Simulation summary

The (310) surface of A15 V3Pd (Pm-3n) was studied in r2SCAN meta-GGA, where its surface energy equals 2.5 J/m2. The (010) face of perovskite sodium zinc fluoride (atoms: as cut) was studied in r2SCAN+rVV10 (remark: from the mean of two faces 1.8 eV apart), where its semilocal ionisation energy equals 6.36 eV and its semilocal electron affinity equals 1.73 eV. Within r2SCAN meta-GGA, SrTeO<sub>4</sub> (strontium tellurate) (Pbcn) is found to have a volume of 15 Å³/atom. Measurements on SrTeO4 (Pbcn) find a volume of 15.40 Å³/atom (295 K, diffraction). TbHf15Ti16Al16 (P-3m1) was studied in r2SCAN meta-GGA, where its shear modulus equals 76 GPa and its Young's modulus equals 185 GPa. GaNbO4 (C2/m) was studied in DD-r2SCANH with spin-orbit coupling, where its calculated band gap equals 6.2 eV. Within r2SCAN+rVV10, lanthanum cobalt carbide (La<sub>2</sub>CoC) (Immm) is found to have a volume of 24 Å³/atom. Within HSE06, as a correction to r2SCAN+rVV10, the (100) face of terbium silver selenide (TbAgSe<sub>2</sub>) (I4<sub>1</sub>md) (atoms: as cut, against: GaAs) (remark: 4f levels left out) is found to have an ionisation energy by HSE06 of 4.04 eV and an electron affinity by HSE06 of 2.59 eV. copper magnesium indium telluride (CuMgInTe<sub>3</sub>) (Cm) was studied in the study of doping limits (r2SCAN+rVV10, against HSE06's band edges), where its n-type doping limit below the conduction-band bottom equals 0.512 eV and its p-type doping limit above the valence-band top equals 0.24 eV.